At the r²SCAN level, Fe2ZnC (space group R-3m) shows a formation energy from the elements of 0.17 eV per atom. At the r2SCAN+rVV10 level, In3SnBi (space group C2/m) shows a formation energy from the elements of 0.04 eV per atom. At the r²SCAN level, Sc2Mn2Si2C (space group I4/mmm) shows a formation energy from the elements of -0.56 eV per atom. According to r²SCAN, MgZr3O (space group Pm-3m) has a formation energy from the elements of -1.10 eV per atom. According to r²SCAN, Rb(H2SeO3)(HSeO3) (space group P2_12_12_1) has a formation energy from the elements of -1.10 eV per atom. According to r²SCAN, LiAcHf2N4 (space group Cmcm) has a formation energy from the elements of -1.68 eV per atom. According to r2SCAN+rVV10, Rb2NaTlAs2 (space group Ibam) has a formation energy from the elements of -0.51 eV per atom. According to r²SCAN, ZnIn4Sn (space group P21/c) has a formation energy from the elements of 0.06 eV per atom. Experimentally, Co2MnGa (Fm-3m) has a formation enthalpy of -120 kJ/mol (powder, 298 K, high-temperature direct synthesis calorimetry). At the r²SCAN level, Co2MnGa (space group P4/mmm) shows a formation energy from the elements of -0.18 eV per atom. At the r²SCAN level, BaMgIrZn2 (space group P4/mmm) shows a formation energy from the elements of -0.33 eV per atom. At the r²SCAN level, La2NiSnN (space group P21/m) shows a formation energy from the elements of -0.98 eV per atom. According to r²SCAN, La2Pd6Ga (space group P-3m1) has a formation energy from the elements of -0.85 eV per atom. According to r²SCAN, Gd2Ni2In (space group Cmmm) has a formation energy from the elements of -0.48 eV per atom. At the r2SCAN+U level, Li3CrO4 (space group P212121) shows a formation energy from the elements of -2.17 eV per atom. According to r²SCAN, Ta2RuRh (space group I4/mmm) has a formation energy from the elements of -0.39 eV per atom. According to r2SCAN+rVV10, BaAcAlSe4 (space group P2_1/m) has a formation energy from the elements of -1.97 eV per atom. At the r²SCAN level, V6IrGa (space group Amm2) shows a formation energy from the elements of -0.34 eV per atom. At the r2SCAN+rVV10 level, Ba6PdSe5 (space group C2/m) shows a formation energy from the elements of -2.05 eV per atom. At the r²SCAN level, Y3Ga3Al (space group C2/m) shows a formation energy from the elements of -0.72 eV per atom. According to r²SCAN, BaAg (space group Pm-3m) has a formation energy from the elements of -0.23 eV per atom. According to r²SCAN, FeNi7Rh2 (space group P-1) has a formation energy from the elements of -0.04 eV per atom. According to r2SCAN+rVV10, C10H22N4O10 (space group C2) has a formation energy from the elements of -0.68 eV per atom. According to r2SCAN+U+rVV10, Tl2BaMoBr8 (space group P2/m) has a formation energy from the elements of -1.19 eV per atom. According to r²SCAN, sodium perruthenate (space group I4_1/a) has a formation energy from the elements of -1.17 eV per atom.